According to PBEsol, Zn$_2$SSe (P3m1) has a lattice constant a of 3.875 Å, a lattice constant c of 6.371 Å, a density of 4.847 g/cm³, a mean distance to the nearest neighbour of 2.348 Å, a shortest distance from Se to its first shell of neighbours of 2.409 Å and a longest distance from Se to its first shell of neighbours of 2.443 Å. According to PBEsol, PbSb2O6 (P-31m) (+2% biaxial strain in the (0001) plane) has a lattice constant a of 5.441 Å, a lattice constant c of 5.241 Å, a density of 6.755 g/cm³, a mean distance to the nearest neighbour of 2.086 Å, a shortest distance from O to its first shell of neighbours of 2.026 Å and a longest distance from O to its first shell of neighbours of 2.026 Å. Measurements on unstrained PbSb2O6 (hexagonal, P-31m) find a = 5.298, c = 5.375 Å (X-ray diffraction). According to PBEsol, YB$_2$C$_2$ (P4/mbm) has a lattice constant a of 5.330 Å, a lattice constant c of 3.509 Å, a density of 4.482 g/cm³ and a mean distance to the nearest neighbour of 1.746 Å. In experiments on it, a = 5.351, c = 3.561 Å (powder X-ray diffraction). At the PBEsol level, CdZnS$_2$ (P$\bar{4}$m2) shows a lattice constant a of 3.933 Å, a lattice constant c of 5.656 Å, a density of 4.592 g/cm³ and a mean distance to the nearest neighbour of 2.382 Å. At the PBEsol level, InGaN$_2$ (R3m) shows a lattice constant a of 3.347 Å, a lattice constant c of 16.53 Å, a density of 6.605 g/cm³, a mean distance to the nearest neighbour of 1.992 Å, a shortest distance from Ga to its first shell of neighbours of 1.922 Å and a longest distance from Ga to its first shell of neighbours of 2.023 Å. At the PBEsol level, 2H-carborundum (P6$_3$mc) (-1.6% (11$\bar{2}$0) biaxial strain) shows a lattice constant a of 3.043 Å, a lattice constant c of 4.966 Å, a density of 3.307 g/cm³, a mean distance to the nearest neighbour of 1.862 Å, a shortest distance from Si to its first shell of neighbours of 1.862 Å and a longest distance from Si to its first shell of neighbours of 1.873 Å. Experimentally, unstrained SiC (2H wurtzite, P63mc) has a density of 3.2 g/cm³ (single crystal, X-ray density, X-ray diffraction). Experimentally, unstrained SiC (2H, P63mc) has a = 3.08 Å (approximate value). According to PBEsol, rock-salt ScAs (Fm-3m) (at 5 GPa) has a lattice constant a of 5.329 Å, a density of 5.261 g/cm³, a mean distance to the nearest neighbour of 2.665 Å, a shortest distance from As to its first shell of neighbours of 2.665 Å, a longest distance from As to its first shell of neighbours of 2.665 Å and a change in volume of -4.779 %. In the lab, ScAs (rock salt (NaCl-type), Fm-3m) at ambient pressure shows a = 5.464 Å (300 K, powder XRD). According to PBEsol, β-LiAl (Fd-3m) has a lattice constant a of 6.320 Å, a density of 1.785 g/cm³, a mean distance to the nearest neighbour of 2.736 Å, a shortest distance from Al to its first shell of neighbours of 2.736 Å and a longest distance from Al to its first shell of neighbours of 2.736 Å. Experimentally, it has a = 6.33 Å (NaTl type, measured at 300 K, corrected to 10 K for thermal expansion) and a density of 1.725 g/cm³ (δ, cubic).